Compound & Symmetry & Theory & Volume [Å³/atom] & measured \\
\hline
layered perovskite Sr2RuO4 & I4/mmm & MACE-MPA-0 (machine-learned potential) & 14 & volume 13.63 Å³/atom (295 K, diffraction) \\
tetragonal ordered ScAs0.125P0.375Sb0.5 & I4/mmm & PBEsol+SOC & 22 & - \\